Computed values

Compound, Space group, System, Functional, Remark, Calculated band gap [eV], experimental value
monoclinic PdSnTeSe₃, P2₁, +2% [010] uniaxial strain, r2SCAN, doubtful: the gap is so narrow that the bands may be crossed or inverted, 0.07, -
rhombohedral lanthanum uranium oxide (La₆UO₁₂), R3̄, +1% isotropic strain within the (0001) plane, HSE06, -, 3.73, -
triclinic hafnium zirconium chromium carbide (HfZr₂CrC₄), P1̄, P1̄ site ordering, HSE03, -, 0.00, -
tetragonal NiCo₆Ag intermetallic, P4/mmm, at 6 gigapascals, HSE06, doubtful: the cell isn't fully relaxed, 0.00, -
AlInTeS5, P1, -, HSE06, -, 2.44, -
tetragonal copper zinc lead sulfide (Cu₂ZnPbS₄), P4̄2m, -, r2SCAN, -, 0.00, -
rhombohedral ScSbSeTe₂, R3m, -, HSE06+D3(BJ), -, 0.89, -
Re3Co, P63/mmc, -, PBEsol+DMFT, -, 0.00, -
tetragonal WRuCu intermetallic, I4mm, -1% isotropic strain within the (110) plane, r2SCAN, -, 0.00, -
tetragonal InBi (indium bismuthide), P4/mmm, at 2 gigapascals, HSE06, -, 0.00, -
coronene (C₂₄H₁₂), -, at 2 gigapascals, non-SCC DFTB+LJ (tight binding), -, 2.89, "C24H12 (P21/c): optical gap = 2.8 eV (film, 100 nm, electron energy-loss spectroscopy)"
defect pyrochlore lead metastannate, -, at 6 gigapascals, HSE06, -, 0.00, "PbSnO3 (Fd-3m) at ambient pressure: band gap = 2.8 eV (powder, UV-vis diffuse reflectance)"
hexagonal lutetium copper tin selenide (Lu₃CuSnSe₇), P6₃, -, HSE06, -, 1.88, -
tetragonal lanthanum tin nitride (La₃SnN₂), I4/mmm, at 1 gigapascals, r2SCAN, -, 0.00, -
tetragonal MnPtZn₂ intermetallic, I4/mmm, at 3 gigapascals, HISS, -, 0.00, -
hexagonal FeCoPt intermetallic, P6₃/mmc, -, PBEsol+DMFT, -, 0.00, -